ScAl3C3 (P63/mmc); PET-OMat-S (machine-learned potential); volume 12 Å³ per atom [lab value: volume 11.68 Å³/atom (diffraction)]
Pt₅Pd (C2/m), under uniaxial strain of -0.75% in the [010] direction; r2SCAN; volume 15 Å³ per atom